Task: estimate the r²SCAN+rVV10 result for Ag₃AuI₄ (space group P3m1, trigonal) (-0.5% biaxial strain in the (0001) plane).
Answer: computed smallest direct gap 1.285 eV

Task: estimate the WC result for NaAg₄Br₅ (space group C2/m, monoclinic) (+0.8% biaxial strain in the (001) plane).
Answer: computed smallest direct gap 1.210 eV

Q: What does HSE06+D3(BJ)-ATM give for In2AlSb3 (space group Imm2)?
A: The computed smallest direct gap is 0.966 eV.

Task: estimate the HSE06@PBE result for GeF₂ (space group Pnma, orthorhombic) (+1.5% uniaxial strain along [010]).
Answer: computed smallest direct gap 5.609 eV

Q: What does HSE06@PBE give for ordered Sn₀.₂Si₀.₈C (space group Imm2, orthorhombic) (+1% biaxial strain in the (001) plane, other dimensions held)?
A: The computed smallest direct gap is 1.844 eV.

Q: What does HSE06 hybrid DFT give for KScZr₂O₆ (space group Amm2, orthorhombic)?
A: The computed smallest direct gap is 5.540 eV.

Q: What does DFT-LDA give for Be₂C (space group Fm3̄m, cubic)?
A: The computed smallest direct gap is 4.085 eV.

Q: What does GW (G₀W₀@PBE) give for Rb₂Te (space group P6₃/mmc, hexagonal)?
A: The computed smallest direct gap is 2.959 eV.

Task: estimate the HSE06@PBE result for HfGeSi₄N₈ (space group I4̄, tetragonal) (+1.5% uniaxial strain along [001]).
Answer: computed smallest direct gap 3.916 eV

Q: What does HSE06@PBE give for rhombohedral CsGeCl₃ (space group R3m, rhombohedral) (-0.75% uniaxial strain along [1-100])?
A: The computed smallest direct gap is 2.755 eV.

Q: What does PBE0@PBE give for HfO₂ (space group P4₂/nmc, tetragonal) (+1% uniaxial strain along [001])?
A: The computed smallest direct gap is 7.275 eV.
Experimentally, unstrained HfO2 (monoclinic, P21/c) has a smallest direct gap of 5.61 eV (powder, 300 K, diffuse reflectance).

Task: estimate the HSE06@PBE result for ordered GaP₀.₅As₀.₅ (space group Pmn2₁, orthorhombic).
Answer: computed smallest direct gap 1.985 eV
As measured, GaP0.5As0.5 (alloy, F-43m) has a smallest direct gap of 2.04 eV (polycrystal, 1e+17 carriers per cm³, 300 K, electroreflectance).

Task: estimate the HSEsol result for KBeN (space group Cmce, orthorhombic).
Answer: computed smallest direct gap 2.777 eV

Q: What does HSE06 hybrid DFT give for ordered Ge₀.₇Si₀.₃ (space group R3m, rhombohedral) (+1.5% biaxial strain in the (0001) plane)?
A: The computed smallest direct gap is 0.761 eV.

Q: What does PBE0@PBE give for CdHgZnS₃ (space group P3m1, trigonal) (+1% biaxial strain in the (0001) plane)?
A: The computed smallest direct gap is 2.072 eV.

Q: What does rVV10 give for thortveitite-type Cd₂As₂O₇ (space group C2/m, monoclinic)?
A: The computed smallest direct gap is 1.997 eV.

Task: estimate the GW (G₀W₀@PBEsol) result for ordered Mg₀.₅Cd₀.₅Te (space group P3m1, trigonal).
Answer: computed smallest direct gap 2.185 eV

Task: estimate the GW (G₀W₀@PBE) result for ordered KSnAs₀.₅Sb₀.₅ (space group P3m1, trigonal) (+2% uniaxial strain along [1-100]) (remark: doubtful: the step to a band edge, which was taken from another method's bands, may not hold here).
Answer: computed smallest direct gap 0.411 eV

Q: What does DFT (PBE) give for ordered In₂S₂.₅Se₀.₅ (space group C2, monoclinic) (+1.6% biaxial strain in the (010) plane) (remark: doubtful: the gap is so narrow that the bands may be crossed or inverted)?
A: The computed smallest direct gap is 0.196 eV.

Task: estimate the DFT-LDA result for ordered Cd₀.₄Zn₀.₆Se₀.₂Te₀.₈ (space group R3m, rhombohedral) (-0.8% uniaxial strain along [1-100]).
Answer: computed smallest direct gap 0.433 eV

Task: estimate the HSE06@PBE result for β-K₂CO₃ (+0.5% uniaxial strain along [010]).
Answer: computed smallest direct gap 5.878 eV

Q: What does PBE+D2 give for ZrSiO4 (space group P2/c) (at 6 GPa)?
A: The computed smallest direct gap is 3.839 eV.

Task: estimate the DFT (PBEsol) result for CdHgZn2S4 (space group Cm).
Answer: computed smallest direct gap 0.799 eV

Q: What does HSE06@PBE give for ordered LiTa₀.₅Nb₀.₅O₃ (space group R3̄, rhombohedral) (+3% shear strain between [11-20] and [1-100])?
A: The computed smallest direct gap is 4.792 eV.